Cs2Al2O(AsO4)2 (P-1): theory against experiment

Volume. Calculations give 17.74 Å³/atom with r2SCAN meta-GGA and 18.25 Å³/atom with HSE06 hybrid DFT. Experiment gives 17.66 Å³/atom (295 K, diffraction).